HgMnSe2 (R3m) by SCAN (remark: doubtful: it includes the strain energy of another functional's geometry) -> formation energy -0.49 eV/atom
SrAl2HfO6 (I-42m) by r²SCAN -> formation energy -3.36 eV/atom
Zr3WMo2N6 (P3m1) by r²SCAN -> formation energy -0.92 eV/atom
NaZnHCl2 (Pmmm) by GGA-PBE -> formation energy -0.94 eV/atom
SnGeS2 (Pmc21) by PET-OMat-S (machine-learned potential) (remark: doubtful: it includes the strain energy of another functional's geometry) -> formation energy -0.35 eV/atom
tantalum(V) oxide (Ta2O5) (I4/mmm) by r²SCAN -> formation energy -2.91 eV/atom; vs measured: Ta2O5 (phase not stated): formation enthalpy -2100 kJ/mol (298 K)
Hf6TaNbC8 (C2/m) by SevenNet-0 (machine-learned potential) -> formation energy -0.92 eV/atom
Ca2NbSnO6 (Pmm2) by WC (remark: doubtful: it includes the strain energy of another functional's geometry) -> formation energy -2.52 eV/atom
Na3PS2Se2 (P21) by GGA-PBE (remark: doubtful: it includes the strain energy of another functional's geometry) -> formation energy -0.81 eV/atom
NaICl2 (R-3m) by LDA -> formation energy -1.09 eV/atom
K6CSe (P-6m2) by PBE+D3 (remark: doubtful: it includes the strain energy of another functional's geometry) -> formation energy 0.21 eV/atom
Co2NiCu (R3m) by PET-OMat-S (machine-learned potential) -> formation energy 0.04 eV/atom
AgNiVF6 (P321) by PBE+U -> formation energy -2.40 eV/atom
ordered In0.75Al0.25P (Pmmm) by LDA -> formation energy 0.10 eV/atom
Sb2SSeTe (R3m) by PET-MAD-S 1.6+D3(BJ) (machine-learned potential) -> formation energy -0.25 eV/atom
silver indium ditelluride (AgInTe2) (R3m) by rev-vdW-DF2 -> formation energy -0.04 eV/atom; vs measured: AgInTe2 (I-42d): formation enthalpy -115.1 kJ/mol (powder, 298 K, solid-state EMF at 420-489 K)
SnGePb3 (Cm) by LDA (remark: doubtful: it includes the strain energy of another functional's geometry) -> formation energy 0.24 eV/atom
InAlAsSb (R3m) by GGA-PBEsol -> formation energy -0.18 eV/atom
molybdenum mononitride (MoN) (I4/mmm) by PBE+D2 (remark: doubtful: it includes the strain energy of another functional's geometry) -> formation energy -0.28 eV/atom; vs measured: MoN (phase not stated): formation enthalpy -17 kcal/mol
Hg2Zn3S2Se3 (R3m) by AM05 -> formation energy -0.43 eV/atom
CsLiS (P63/mmc) by GGA-PBEsol -> formation energy -1.16 eV/atom
MoReB2 (I41md) by MACE-MPA-0 (machine-learned potential) -> formation energy -0.32 eV/atom
In2GaAlN4 (P3m1), P3m1 order with 30% unlike pairs by PET-OMat-S (machine-learned potential) -> formation energy -0.38 eV/atom
Co2PtO4 (Imma) by GGA-PBE (remark: not the ground state) -> formation energy -0.59 eV/atom
Ba2PbSnF8 (P4mm) by PBE+D3(BJ) -> formation energy -3.14 eV/atom
InAlPAs (Pmn21) by GGA-PBEsol -> formation energy -0.33 eV/atom
K4AsF (R-3m) by SevenNet-0 (machine-learned potential) (remark: doubtful: it relaxed to a cell whose proportions differ from the given one's by over 8%) -> formation energy -0.96 eV/atom
Sn2PtS4Se2 (P-3m1) by rev-vdW-DF2 -> formation energy -0.42 eV/atom
CdI2-type titanium(IV) telluride by MACE-MPA-0 (machine-learned potential) (remark: doubtful: it includes the strain energy of another functional's geometry) -> formation energy -0.70 eV/atom; vs measured: formation enthalpy -50.9 kcal/mol
beta-germanium(IV) nitride by LDA (remark: doubtful: it includes the strain energy of another functional's geometry) -> formation energy -0.46 eV/atom; vs measured: Ge3N4 (phase not stated): formation enthalpy -63 kJ/mol
SnWS4 (P-6m2) by LDA -> formation energy -0.57 eV/atom
WHfSe4 (P3m1) by PET-MAD-S 1.6 (machine-learned potential) (remark: doubtful: it includes the strain energy of another functional's geometry) -> formation energy -0.88 eV/atom